DFT results

Q: What does PET-MAD-S 1.6 (machine-learned potential) give for TaGe in Pm, #6?
A: The atomic volume is 18 Å³/atom.

Q: What does MACE-MPA-0+D3(BJ) (machine-learned potential) give for LuGa2AlO6 in R3, #146?
A: The atomic volume is 10 Å³/atom.

Experimentally, Bi4Se3 (R-3m) has a volume of 30.08 Å³/atom (diffraction).
Task: estimate the PBE+D3(BJ) result for laitakarite (Bi4Se3) in R-3m, #166.
Answer: atomic volume 30 Å³/atom

Q: What does PBEsol give for stannite Cu2CdSiTe4 in I-42m, #121?
A: The atomic volume is 27 Å³/atom.